| compound | symmetry | case | experimental value | method | remark | result |
|---|---|---|---|---|---|---|
| BaW6Br3Cl11 | R3 | temperature: 300 | - | HSE | - | phonon thermal conductivity in the direction of highest conductivity at room temperature from HSE06 Boltzmann transport calculations 0.27 W m⁻¹ K⁻¹; average isotopically pure lattice thermal conductivity at room temperature (BTE, HSE06) 0.28 W m⁻¹ K⁻¹; τ<sub>4ph</sub>⁻¹/τ<sub>tot</sub>⁻¹ for heat-carrying phonons at room temperature (HSE06, Boltzmann equation) 38.0 %; Λ at κ<sub>cum</sub>/κ<sub>L</sub> = 0.5 (HSE06 phonon BTE, 300 K) 9.6 nm; lattice thermal conductivity κ<sub>a</sub> at room temperature (Boltzmann transport, HSE06 hybrid functional) 0.27 W m⁻¹ K⁻¹; κ<sub>L</sub> along b at room temperature (BTE, HSE06) 0.27 W m⁻¹ K⁻¹ |
| CoCuSn<sub>2</sub>Zr<sub>2</sub> | P-4m2 | temperature: 300 | - | HSE | - | phonon thermal conductivity in the direction of highest conductivity at room temperature from HSE06 Boltzmann transport calculations 13.34 W m⁻¹ K⁻¹; average isotopically pure lattice thermal conductivity at room temperature (BTE, HSE06) 13.03 W m⁻¹ K⁻¹; τ<sub>4ph</sub>⁻¹/τ<sub>tot</sub>⁻¹ for heat-carrying phonons at room temperature (HSE06, Boltzmann equation) 3.4 %; Λ at κ<sub>cum</sub>/κ<sub>L</sub> = 0.5 (HSE06 phonon BTE, 300 K) 41.9 nm; lattice thermal conductivity κ<sub>a</sub> at room temperature (Boltzmann transport, HSE06 hybrid functional) 13.34 W m⁻¹ K⁻¹; κ<sub>L</sub> along b at room temperature (BTE, HSE06) 13.34 W m⁻¹ K⁻¹ |
| LaO<sub>6</sub>Ta<sub>3</sub> | P6<sub>3</sub>22 | temperature: 300 | - | HSE | - | phonon thermal conductivity in the direction of highest conductivity at room temperature from HSE06 Boltzmann transport calculations 37.02 W m⁻¹ K⁻¹; average isotopically pure lattice thermal conductivity at room temperature (BTE, HSE06) 27.38 W m⁻¹ K⁻¹; τ<sub>4ph</sub>⁻¹/τ<sub>tot</sub>⁻¹ for heat-carrying phonons at room temperature (HSE06, Boltzmann equation) 3.1 %; Λ at κ<sub>cum</sub>/κ<sub>L</sub> = 0.5 (HSE06 phonon BTE, 300 K) 66.9 nm; lattice thermal conductivity κ<sub>a</sub> at room temperature (Boltzmann transport, HSE06 hybrid functional) 37.02 W m⁻¹ K⁻¹; κ<sub>L</sub> along b at room temperature (BTE, HSE06) 37.02 W m⁻¹ K⁻¹ |
| AlLiN<sub>8</sub>Si<sub>3</sub>W<sub>2</sub> | Pm | temperature: 300 | - | HSE | - | phonon thermal conductivity in the direction of highest conductivity at room temperature from HSE06 Boltzmann transport calculations 169.73 W m⁻¹ K⁻¹; average isotopically pure lattice thermal conductivity at room temperature (BTE, HSE06) 114.02 W m⁻¹ K⁻¹; τ<sub>4ph</sub>⁻¹/τ<sub>tot</sub>⁻¹ for heat-carrying phonons at room temperature (HSE06, Boltzmann equation) 2.6 %; Λ at κ<sub>cum</sub>/κ<sub>L</sub> = 0.5 (HSE06 phonon BTE, 300 K) 226.3 nm; lattice thermal conductivity κ<sub>a</sub> at room temperature (Boltzmann transport, HSE06 hybrid functional) 148.91 W m⁻¹ K⁻¹; κ<sub>L</sub> along b at room temperature (BTE, HSE06) 169.73 W m⁻¹ K⁻¹ |
| Ga<sub>2</sub>GeP<sub>4</sub>Zn | I-4 | temperature: 300 | - | HSE | - | phonon thermal conductivity in the direction of highest conductivity at room temperature from HSE06 Boltzmann transport calculations 62.30 W m⁻¹ K⁻¹; average isotopically pure lattice thermal conductivity at room temperature (BTE, HSE06) 66.72 W m⁻¹ K⁻¹; τ<sub>4ph</sub>⁻¹/τ<sub>tot</sub>⁻¹ for heat-carrying phonons at room temperature (HSE06, Boltzmann equation) 11.0 %; Λ at κ<sub>cum</sub>/κ<sub>L</sub> = 0.5 (HSE06 phonon BTE, 300 K) 654.4 nm; lattice thermal conductivity κ<sub>a</sub> at room temperature (Boltzmann transport, HSE06 hybrid functional) 62.30 W m⁻¹ K⁻¹; κ<sub>L</sub> along b at room temperature (BTE, HSE06) 62.30 W m⁻¹ K⁻¹ |
| C<sub>2</sub>S<sub>2</sub>Si<sub>3</sub> | P-4m2 | temperature: 300 | - | HSE06+D3 | - | phonon thermal conductivity in the direction of highest conductivity at room temperature from HSE06 Boltzmann transport calculations 175.36 W m⁻¹ K⁻¹; average isotopically pure lattice thermal conductivity at room temperature (BTE, HSE06) 130.32 W m⁻¹ K⁻¹; τ<sub>4ph</sub>⁻¹/τ<sub>tot</sub>⁻¹ for heat-carrying phonons at room temperature (HSE06, Boltzmann equation) 5.0 %; Λ at κ<sub>cum</sub>/κ<sub>L</sub> = 0.5 (HSE06 phonon BTE, 300 K) 207.8 nm; lattice thermal conductivity κ<sub>a</sub> at room temperature (Boltzmann transport, HSE06 hybrid functional) 175.36 W m⁻¹ K⁻¹; κ<sub>L</sub> along b at room temperature (BTE, HSE06) 175.36 W m⁻¹ K⁻¹ |
| disilicon dinitride oxide | Pbcn | temperature: 300 | - | HSE | - | phonon thermal conductivity in the direction of highest conductivity at room temperature from HSE06 Boltzmann transport calculations 78.61 W m⁻¹ K⁻¹; average isotopically pure lattice thermal conductivity at room temperature (BTE, HSE06) 69.29 W m⁻¹ K⁻¹; τ<sub>4ph</sub>⁻¹/τ<sub>tot</sub>⁻¹ for heat-carrying phonons at room temperature (HSE06, Boltzmann equation) 7.7 %; Λ at κ<sub>cum</sub>/κ<sub>L</sub> = 0.5 (HSE06 phonon BTE, 300 K) 206.9 nm; lattice thermal conductivity κ<sub>a</sub> at room temperature (Boltzmann transport, HSE06 hybrid functional) 52.84 W m⁻¹ K⁻¹; κ<sub>L</sub> along b at room temperature (BTE, HSE06) 73.00 W m⁻¹ K⁻¹ |
| MgAl2SiN4 | Pmn21 | temperature: 300 | - | HSE | - | phonon thermal conductivity in the direction of highest conductivity at room temperature from HSE06 Boltzmann transport calculations 107.69 W m⁻¹ K⁻¹; average isotopically pure lattice thermal conductivity at room temperature (BTE, HSE06) 107.72 W m⁻¹ K⁻¹; τ<sub>4ph</sub>⁻¹/τ<sub>tot</sub>⁻¹ for heat-carrying phonons at room temperature (HSE06, Boltzmann equation) 2.1 %; Λ at κ<sub>cum</sub>/κ<sub>L</sub> = 0.5 (HSE06 phonon BTE, 300 K) 263.0 nm; lattice thermal conductivity κ<sub>a</sub> at room temperature (Boltzmann transport, HSE06 hybrid functional) 99.87 W m⁻¹ K⁻¹; κ<sub>L</sub> along b at room temperature (BTE, HSE06) 101.96 W m⁻¹ K⁻¹ |
| GaAl3P4 | P3m1 | temperature: 300, grain: 20 | - | HSE | - | phonon thermal conductivity in the direction of highest conductivity at room temperature from HSE06 Boltzmann transport calculations 64.78 W m⁻¹ K⁻¹; average isotopically pure lattice thermal conductivity at room temperature (BTE, HSE06) 56.83 W m⁻¹ K⁻¹; τ<sub>4ph</sub>⁻¹/τ<sub>tot</sub>⁻¹ for heat-carrying phonons at room temperature (HSE06, Boltzmann equation) 7.1 %; Λ at κ<sub>cum</sub>/κ<sub>L</sub> = 0.5 (HSE06 phonon BTE, 300 K) 300.0 nm; lattice thermal conductivity κ<sub>a</sub> at room temperature (Boltzmann transport, HSE06 hybrid functional) 64.78 W m⁻¹ K⁻¹; κ<sub>L</sub> along b at room temperature (BTE, HSE06) 64.78 W m⁻¹ K⁻¹ |
| Mg<sub>4</sub>O<sub>5</sub>V | R-3m | temperature: 300 | - | HSE | without scattering by spins | phonon thermal conductivity in the direction of highest conductivity at room temperature from HSE06 Boltzmann transport calculations 30.04 W m⁻¹ K⁻¹; average isotopically pure lattice thermal conductivity at room temperature (BTE, HSE06) 27.57 W m⁻¹ K⁻¹; lattice thermal conductivity κ<sub>a</sub> at room temperature (Boltzmann transport, HSE06 hybrid functional) 30.04 W m⁻¹ K⁻¹; κ<sub>L</sub> along b at room temperature (BTE, HSE06) 30.04 W m⁻¹ K⁻¹; κ<sub>L</sub> along c at room temperature (HSE06, phonon BTE) 16.10 W m⁻¹ K⁻¹ |
| calcite-type vanadium borate | - | temperature: 300 | - | HSE | without scattering by spins | phonon thermal conductivity in the direction of highest conductivity at room temperature from HSE06 Boltzmann transport calculations 34.55 W m⁻¹ K⁻¹; average isotopically pure lattice thermal conductivity at room temperature (BTE, HSE06) 34.07 W m⁻¹ K⁻¹; lattice thermal conductivity κ<sub>a</sub> at room temperature (Boltzmann transport, HSE06 hybrid functional) 34.55 W m⁻¹ K⁻¹; κ<sub>L</sub> along b at room temperature (BTE, HSE06) 34.55 W m⁻¹ K⁻¹; κ<sub>L</sub> along c at room temperature (HSE06, phonon BTE) 32.16 W m⁻¹ K⁻¹ |
| 2H-silicon carbide | P6<sub>3</sub>mc | temperature: 300 | SiC (6H, P63mc): thermal conductivity = 4.9 W/(cm K) (in the basal plane, 298 K) | HSE | - | phonon thermal conductivity in the direction of highest conductivity at room temperature from HSE06 Boltzmann transport calculations 554.07 W m⁻¹ K⁻¹; average isotopically pure lattice thermal conductivity at room temperature (BTE, HSE06) 602.16 W m⁻¹ K⁻¹; τ<sub>4ph</sub>⁻¹/τ<sub>tot</sub>⁻¹ for heat-carrying phonons at room temperature (HSE06, Boltzmann equation) 1.3 %; Λ at κ<sub>cum</sub>/κ<sub>L</sub> = 0.5 (HSE06 phonon BTE, 300 K) 1118.9 nm; lattice thermal conductivity κ<sub>a</sub> at room temperature (Boltzmann transport, HSE06 hybrid functional) 554.07 W m⁻¹ K⁻¹; κ<sub>L</sub> along b at room temperature (BTE, HSE06) 554.07 W m⁻¹ K⁻¹ |
| Cu<sub>3</sub>O<sub>4</sub> | P4/m | temperature: 300 | - | HSE | without scattering by spins, k-mesh untested | phonon thermal conductivity in the direction of highest conductivity at room temperature from HSE06 Boltzmann transport calculations 137.21 W m⁻¹ K⁻¹; average isotopically pure lattice thermal conductivity at room temperature (BTE, HSE06) 57.71 W m⁻¹ K⁻¹; lattice thermal conductivity κ<sub>a</sub> at room temperature (Boltzmann transport, HSE06 hybrid functional) 15.62 W m⁻¹ K⁻¹; κ<sub>L</sub> along b at room temperature (BTE, HSE06) 15.62 W m⁻¹ K⁻¹; κ<sub>L</sub> along c at room temperature (HSE06, phonon BTE) 137.21 W m⁻¹ K⁻¹ |
| tungsten dioxide | P2<sub>1</sub> | temperature: 300 | - | HSE | - | phonon thermal conductivity in the direction of highest conductivity at room temperature from HSE06 Boltzmann transport calculations 38.32 W m⁻¹ K⁻¹; average isotopically pure lattice thermal conductivity at room temperature (BTE, HSE06) 32.13 W m⁻¹ K⁻¹; τ<sub>4ph</sub>⁻¹/τ<sub>tot</sub>⁻¹ for heat-carrying phonons at room temperature (HSE06, Boltzmann equation) 1.4 %; Λ at κ<sub>cum</sub>/κ<sub>L</sub> = 0.5 (HSE06 phonon BTE, 300 K) 154.5 nm; lattice thermal conductivity κ<sub>a</sub> at room temperature (Boltzmann transport, HSE06 hybrid functional) 38.22 W m⁻¹ K⁻¹; κ<sub>L</sub> along b at room temperature (BTE, HSE06) 26.20 W m⁻¹ K⁻¹ |
| Mg<sub>2</sub>O<sub>8</sub>V<sub>2</sub>Zn | I-4 | temperature: 300 | - | HSE | - | phonon thermal conductivity in the direction of highest conductivity at room temperature from HSE06 Boltzmann transport calculations 1.50 W m⁻¹ K⁻¹; average isotopically pure lattice thermal conductivity at room temperature (BTE, HSE06) 1.31 W m⁻¹ K⁻¹; τ<sub>4ph</sub>⁻¹/τ<sub>tot</sub>⁻¹ for heat-carrying phonons at room temperature (HSE06, Boltzmann equation) 18.1 %; Λ at κ<sub>cum</sub>/κ<sub>L</sub> = 0.5 (HSE06 phonon BTE, 300 K) 1.7 nm; lattice thermal conductivity κ<sub>a</sub> at room temperature (Boltzmann transport, HSE06 hybrid functional) 1.50 W m⁻¹ K⁻¹; κ<sub>L</sub> along b at room temperature (BTE, HSE06) 1.50 W m⁻¹ K⁻¹ |
| BaZnBr4 | Pnna | temperature: 300 | - | HSE | - | phonon thermal conductivity in the direction of highest conductivity at room temperature from HSE06 Boltzmann transport calculations 0.54 W m⁻¹ K⁻¹; average isotopically pure lattice thermal conductivity at room temperature (BTE, HSE06) 0.45 W m⁻¹ K⁻¹; τ<sub>4ph</sub>⁻¹/τ<sub>tot</sub>⁻¹ for heat-carrying phonons at room temperature (HSE06, Boltzmann equation) 17.0 %; Λ at κ<sub>cum</sub>/κ<sub>L</sub> = 0.5 (HSE06 phonon BTE, 300 K) 10.6 nm; lattice thermal conductivity κ<sub>a</sub> at room temperature (Boltzmann transport, HSE06 hybrid functional) 0.54 W m⁻¹ K⁻¹; κ<sub>L</sub> along b at room temperature (BTE, HSE06) 0.48 W m⁻¹ K⁻¹ |
| AlBe<sub>2</sub>N<sub>4</sub>P | I-42m | temperature: 300 | - | HSE | - | phonon thermal conductivity in the direction of highest conductivity at room temperature from HSE06 Boltzmann transport calculations 148.05 W m⁻¹ K⁻¹; average isotopically pure lattice thermal conductivity at room temperature (BTE, HSE06) 136.22 W m⁻¹ K⁻¹; τ<sub>4ph</sub>⁻¹/τ<sub>tot</sub>⁻¹ for heat-carrying phonons at room temperature (HSE06, Boltzmann equation) 1.9 %; Λ at κ<sub>cum</sub>/κ<sub>L</sub> = 0.5 (HSE06 phonon BTE, 300 K) 172.0 nm; lattice thermal conductivity κ<sub>a</sub> at room temperature (Boltzmann transport, HSE06 hybrid functional) 148.05 W m⁻¹ K⁻¹; κ<sub>L</sub> along b at room temperature (BTE, HSE06) 148.05 W m⁻¹ K⁻¹ |
| zircon-type LuVO4 | I41/amd | temperature: 300 | thermal conductivity = 7.5 W/(m K) (single crystal, along a, undoped, approximate literature average) | HSE | - | phonon thermal conductivity in the direction of highest conductivity at room temperature from HSE06 Boltzmann transport calculations 7.26 W m⁻¹ K⁻¹; average isotopically pure lattice thermal conductivity at room temperature (BTE, HSE06) 6.45 W m⁻¹ K⁻¹; τ<sub>4ph</sub>⁻¹/τ<sub>tot</sub>⁻¹ for heat-carrying phonons at room temperature (HSE06, Boltzmann equation) 6.3 %; Λ at κ<sub>cum</sub>/κ<sub>L</sub> = 0.5 (HSE06 phonon BTE, 300 K) 25.8 nm; lattice thermal conductivity κ<sub>a</sub> at room temperature (Boltzmann transport, HSE06 hybrid functional) 6.03 W m⁻¹ K⁻¹; κ<sub>L</sub> along b at room temperature (BTE, HSE06) 6.03 W m⁻¹ K⁻¹ |
| Au<sub>2</sub>GeS<sub>4</sub>Zn | P-4 | temperature: 300 | - | HSE | - | phonon thermal conductivity in the direction of highest conductivity at room temperature from HSE06 Boltzmann transport calculations 6.58 W m⁻¹ K⁻¹; average isotopically pure lattice thermal conductivity at room temperature (BTE, HSE06) 4.86 W m⁻¹ K⁻¹; τ<sub>4ph</sub>⁻¹/τ<sub>tot</sub>⁻¹ for heat-carrying phonons at room temperature (HSE06, Boltzmann equation) 20.9 %; Λ at κ<sub>cum</sub>/κ<sub>L</sub> = 0.5 (HSE06 phonon BTE, 300 K) 55.2 nm; lattice thermal conductivity κ<sub>a</sub> at room temperature (Boltzmann transport, HSE06 hybrid functional) 3.88 W m⁻¹ K⁻¹; κ<sub>L</sub> along b at room temperature (BTE, HSE06) 3.88 W m⁻¹ K⁻¹ |
| AgAsGa<sub>2</sub>P<sub>4</sub>Si<sub>2</sub> | C2 | - | - | HSE | - | phonon thermal conductivity in the direction of highest conductivity at room temperature from HSE06 Boltzmann transport calculations 12.56 W m⁻¹ K⁻¹; κ<sub>L</sub>/κ<sub>L</sub>,bulk for a grain size of 50 nm (HSE06, 300 K) 23 % |
| zircon-type scandium vanadate | - | temperature: 300 | - | HSE | - | phonon thermal conductivity in the direction of highest conductivity at room temperature from HSE06 Boltzmann transport calculations 3.60 W m⁻¹ K⁻¹; average isotopically pure lattice thermal conductivity at room temperature (BTE, HSE06) 3.57 W m⁻¹ K⁻¹; τ<sub>4ph</sub>⁻¹/τ<sub>tot</sub>⁻¹ for heat-carrying phonons at room temperature (HSE06, Boltzmann equation) 14.8 %; Λ at κ<sub>cum</sub>/κ<sub>L</sub> = 0.5 (HSE06 phonon BTE, 300 K) 2.6 nm; lattice thermal conductivity κ<sub>a</sub> at room temperature (Boltzmann transport, HSE06 hybrid functional) 3.60 W m⁻¹ K⁻¹; κ<sub>L</sub> along b at room temperature (BTE, HSE06) 3.60 W m⁻¹ K⁻¹ |
| GaMo<sub>2</sub>O<sub>8</sub>Re | Cm | temperature: 300 | - | HSE | - | phonon thermal conductivity in the direction of highest conductivity at room temperature from HSE06 Boltzmann transport calculations 18.72 W m⁻¹ K⁻¹; average isotopically pure lattice thermal conductivity at room temperature (BTE, HSE06) 14.57 W m⁻¹ K⁻¹; τ<sub>4ph</sub>⁻¹/τ<sub>tot</sub>⁻¹ for heat-carrying phonons at room temperature (HSE06, Boltzmann equation) 2.9 %; Λ at κ<sub>cum</sub>/κ<sub>L</sub> = 0.5 (HSE06 phonon BTE, 300 K) 74.4 nm; lattice thermal conductivity κ<sub>a</sub> at room temperature (Boltzmann transport, HSE06 hybrid functional) 18.66 W m⁻¹ K⁻¹; κ<sub>L</sub> along b at room temperature (BTE, HSE06) 16.64 W m⁻¹ K⁻¹ |
| ordered BeSe<sub>0.2</sub>S<sub>0.8</sub> | I-4m2 | temperature: 300 | - | HSE | - | phonon thermal conductivity in the direction of highest conductivity at room temperature from HSE06 Boltzmann transport calculations 95.96 W m⁻¹ K⁻¹; average isotopically pure lattice thermal conductivity at room temperature (BTE, HSE06) 91.61 W m⁻¹ K⁻¹; τ<sub>4ph</sub>⁻¹/τ<sub>tot</sub>⁻¹ for heat-carrying phonons at room temperature (HSE06, Boltzmann equation) 4.6 %; Λ at κ<sub>cum</sub>/κ<sub>L</sub> = 0.5 (HSE06 phonon BTE, 300 K) 179.1 nm; lattice thermal conductivity κ<sub>a</sub> at room temperature (Boltzmann transport, HSE06 hybrid functional) 95.96 W m⁻¹ K⁻¹; κ<sub>L</sub> along b at room temperature (BTE, HSE06) 95.96 W m⁻¹ K⁻¹ |
| AlNbO4 | I41md | temperature: 300 | AlNbO4 (C2/m): thermal conductivity = 2 W/(m K) (polycrystal, 90.6% dense, 298 K, laser flash with DSC heat capacity) | HSE | - | phonon thermal conductivity in the direction of highest conductivity at room temperature from HSE06 Boltzmann transport calculations 7.00 W m⁻¹ K⁻¹; average isotopically pure lattice thermal conductivity at room temperature (BTE, HSE06) 6.69 W m⁻¹ K⁻¹; τ<sub>4ph</sub>⁻¹/τ<sub>tot</sub>⁻¹ for heat-carrying phonons at room temperature (HSE06, Boltzmann equation) 10.8 %; Λ at κ<sub>cum</sub>/κ<sub>L</sub> = 0.5 (HSE06 phonon BTE, 300 K) 11.0 nm; lattice thermal conductivity κ<sub>a</sub> at room temperature (Boltzmann transport, HSE06 hybrid functional) 7.00 W m⁻¹ K⁻¹; κ<sub>L</sub> along b at room temperature (BTE, HSE06) 7.00 W m⁻¹ K⁻¹ |
| GaSSi | R-3m | temperature: 300 | - | HSE06+D3 | - | phonon thermal conductivity in the direction of highest conductivity at room temperature from HSE06 Boltzmann transport calculations 36.49 W m⁻¹ K⁻¹; average isotopically pure lattice thermal conductivity at room temperature (BTE, HSE06) 27.90 W m⁻¹ K⁻¹; τ<sub>4ph</sub>⁻¹/τ<sub>tot</sub>⁻¹ for heat-carrying phonons at room temperature (HSE06, Boltzmann equation) 13.0 %; Λ at κ<sub>cum</sub>/κ<sub>L</sub> = 0.5 (HSE06 phonon BTE, 300 K) 89.3 nm; lattice thermal conductivity κ<sub>a</sub> at room temperature (Boltzmann transport, HSE06 hybrid functional) 36.49 W m⁻¹ K⁻¹; κ<sub>L</sub> along b at room temperature (BTE, HSE06) 36.49 W m⁻¹ K⁻¹ |
| Cd<sub>5</sub>Cs<sub>4</sub>Cu<sub>2</sub>S<sub>8</sub> | C2 | temperature: 300 | - | HSE | - | phonon thermal conductivity in the direction of highest conductivity at room temperature from HSE06 Boltzmann transport calculations 0.51 W m⁻¹ K⁻¹; average isotopically pure lattice thermal conductivity at room temperature (BTE, HSE06) 0.45 W m⁻¹ K⁻¹; τ<sub>4ph</sub>⁻¹/τ<sub>tot</sub>⁻¹ for heat-carrying phonons at room temperature (HSE06, Boltzmann equation) 23.3 %; Λ at κ<sub>cum</sub>/κ<sub>L</sub> = 0.5 (HSE06 phonon BTE, 300 K) 4.6 nm; lattice thermal conductivity κ<sub>a</sub> at room temperature (Boltzmann transport, HSE06 hybrid functional) 0.51 W m⁻¹ K⁻¹; κ<sub>L</sub> along c at room temperature (HSE06, phonon BTE) 0.38 W m⁻¹ K⁻¹ |
| HfO<sub>4</sub>Sn | P2<sub>1</sub>2<sub>1</sub>2 | - | - | HSE | - | phonon thermal conductivity in the direction of highest conductivity at room temperature from HSE06 Boltzmann transport calculations 16.02 W m⁻¹ K⁻¹ |
| Ca<sub>2</sub>O<sub>8</sub>Pt<sub>3</sub> | R-3m | temperature: 300 | - | HSE | - | phonon thermal conductivity in the direction of highest conductivity at room temperature from HSE06 Boltzmann transport calculations 36.83 W m⁻¹ K⁻¹; average isotopically pure lattice thermal conductivity at room temperature (BTE, HSE06) 30.35 W m⁻¹ K⁻¹; τ<sub>4ph</sub>⁻¹/τ<sub>tot</sub>⁻¹ for heat-carrying phonons at room temperature (HSE06, Boltzmann equation) 3.1 %; Λ at κ<sub>cum</sub>/κ<sub>L</sub> = 0.5 (HSE06 phonon BTE, 300 K) 136.0 nm; lattice thermal conductivity κ<sub>a</sub> at room temperature (Boltzmann transport, HSE06 hybrid functional) 36.83 W m⁻¹ K⁻¹; κ<sub>L</sub> along b at room temperature (BTE, HSE06) 36.83 W m⁻¹ K⁻¹ |
| Ba<sub>3</sub>K<sub>2</sub>O<sub>15</sub>Ta<sub>2</sub>W<sub>2</sub> | P-3m1 | temperature: 300 | - | HSE | - | phonon thermal conductivity in the direction of highest conductivity at room temperature from HSE06 Boltzmann transport calculations 2.53 W m⁻¹ K⁻¹; average isotopically pure lattice thermal conductivity at room temperature (BTE, HSE06) 1.93 W m⁻¹ K⁻¹; τ<sub>4ph</sub>⁻¹/τ<sub>tot</sub>⁻¹ for heat-carrying phonons at room temperature (HSE06, Boltzmann equation) 11.5 %; Λ at κ<sub>cum</sub>/κ<sub>L</sub> = 0.5 (HSE06 phonon BTE, 300 K) 5.6 nm; lattice thermal conductivity κ<sub>a</sub> at room temperature (Boltzmann transport, HSE06 hybrid functional) 2.53 W m⁻¹ K⁻¹; κ<sub>L</sub> along b at room temperature (BTE, HSE06) 2.53 W m⁻¹ K⁻¹ |
| CoCuO<sub>2</sub> delafossite | - | temperature: 300, grain: 20 | - | HSE | - | phonon thermal conductivity in the direction of highest conductivity at room temperature from HSE06 Boltzmann transport calculations 129.22 W m⁻¹ K⁻¹; average isotopically pure lattice thermal conductivity at room temperature (BTE, HSE06) 130.34 W m⁻¹ K⁻¹; τ<sub>4ph</sub>⁻¹/τ<sub>tot</sub>⁻¹ for heat-carrying phonons at room temperature (HSE06, Boltzmann equation) 11.4 %; Λ at κ<sub>cum</sub>/κ<sub>L</sub> = 0.5 (HSE06 phonon BTE, 300 K) 141.0 nm; lattice thermal conductivity κ<sub>a</sub> at room temperature (Boltzmann transport, HSE06 hybrid functional) 129.22 W m⁻¹ K⁻¹; κ<sub>L</sub> along b at room temperature (BTE, HSE06) 129.22 W m⁻¹ K⁻¹ |
| Cd<sub>2</sub>CuS<sub>4</sub>Sb<sub>2</sub>Se<sub>2</sub>Tl | I-4 | - | - | HSE | - | phonon thermal conductivity in the direction of highest conductivity at room temperature from HSE06 Boltzmann transport calculations 0.31 W m⁻¹ K⁻¹ |
| 6H-gallium(III) phosphide | P6<sub>3</sub>mc | - | - | HSE | - | phonon thermal conductivity in the direction of highest conductivity at room temperature from HSE06 Boltzmann transport calculations 99.32 W m⁻¹ K⁻¹ |